Simulation summary

1. ThOSe (space group P4/nmm, #129), geometry optimized with r2SCAN: TASK theoretical VBM–CBM gap 1.8 eV [measured: band gap = 1.65 eV (single crystal, single-crystal optical absorption)]
2. spinel In2CdO4 (space group Fd-3m, #227), geometry optimized with r2SCAN: DD-r2SCANH with spin-orbit coupling theoretical VBM–CBM gap 3.4 eV
3. Mg3Al2Si3O12 (space group Ia-3d): r2SCAN (remark: the highest of several) longitudinal-optical (LO) phonon frequency at the Brillouin zone center 1058 cm^-1
4. LaAl (space group Cmcm): HSE06 heat of formation -0.5 eV per atom